Formula  Symmetry  System  Functional  Remark  Result  experiment
Mo2SnS6  No. 156  -  r2SCAN+D3(BJ)  -  lattice parameter a 3.309 Å; lattice constant c 18.31 Å; mass density 4.809 g cm⁻³; nearest-neighbor distance averaged over all atoms 2.462 Å  -
Mg2MnWO6  No. 14  opposite spins on successive (001) layers  r2SCAN  -  total magnetic moment per atom 0.00 Bohr magnetons per atom  -
Sr2TeSe2  No. 139  -  r2SCAN  -  hole effective mass (harmonic mean over directions) 0.593 mₑ; median optical transition energy 4.328 eV  -
Ti6O  P-31c  -  SevenNet-0 (machine-learned potential)  -  V/N 15.3 Å^3/atom  volume 15.49 Å³/atom (diffraction)
Ba3HfGeO7  No. 107  -  HSE06  -  computed bandgap 4.04 eV  -
InAl3N2P2  P3m1  -  r2SCAN  -  computed bandgap 0.00 eV  -
C8H9NOS  P-1  at 4.5 GPa  r2SCAN+D3(BJ)  -  hole effective mass (harmonic mean over directions) 1.810 mₑ  -
HfZrNb2Ga2  I4mm  -  r2SCAN  -  R(589 nm) 50.46 %; optical constant n at 589 nm 2.980; absorption index k at 589 nm 2.867; optical constant n at 193 nm 1.980; absorption index k at 193 nm 1.995  -
CaTiRhP2  No. 119  -  MACE-MPA-0 (machine-learned potential)  -  softest optical mode frequency at q = 0 (negative if unstable) 98.52 cm⁻¹  -
thiourea (CH4N2S)  No. 62  under 2 GPa  SG4  doubtful  hole effective mass (harmonic mean over directions) 1.111 mₑ  -
Cu6BiSbSe8  No. 38  -  PET-MAD-S 1.6 (machine-learned potential)  -  V/N 23.2 Å^3/atom  -
BaSrRhH5  No. 44  -  LDA  doubtful  hole effective mass (harmonic mean over directions) 1.249 mₑ  -
Sb3Se3O  No. 176  -  HSE06  -  computed bandgap 0.00 eV  -
YTeF  No. 194  -  PBEsol  -  computed bandgap 0.31 eV  -
B6NP5  No. 25  (001) plane strained biaxially by -1.5%  r2SCAN+D4  -  hole effective mass (harmonic mean over directions) 0.277 mₑ; median optical transition energy 6.776 eV  -
AuCu2AsSe4  No. 111  -  PET-OMAD-S (machine-learned potential)  -  polycrystalline shear modulus in the Voigt-Reuss-Hill approximation 21.11 GPa; E_Hill 56.26 GPa; C11 87.90 GPa; C12 41.01 GPa; C13 41.02 GPa; C33 82.46 GPa  -
NaLa2TlSe3S  No. 12  C2/m atomic arrangement with 50% mixed pairs  r2SCAN  -  V/N 30.2 Å^3/atom  -
Ba2VO3  C2/m  on the lattice of Sr2VO3  AM05  -  total magnetic moment per atom 0.00 Bohr magnetons per atom  -
Ti8Pt  No. 139  -  r2SCAN  -  density of states within about 0.2 eV of the Fermi energy 1.661 states/eV per atom  -
Fe2Pd8Pt  No. 12  -  PBEsol  -  V/N 14.2 Å^3/atom  -
B4SbAsP2  No. 6  -  GFN1-xTB (tight binding)  -  average electron effective mass 0.53 mₑ  -
Ni2AuSn  No. 38  -  PBEsol  -  R(589 nm) 49.04 %; optical constant n at 589 nm 2.512; absorption index k at 589 nm 2.717; optical constant n at 193 nm 1.563; absorption index k at 193 nm 2.094  -
ordered In0.5Ga0.5P0.75As0.25  No. 6  (001) plane strained biaxially by +0.75%  r2SCAN+rVV10  -  average electron effective mass 0.09 mₑ  -
Rb2BaZn2S4  No. 12  -  r2SCAN  -  bulk modulus B 23 GPa  -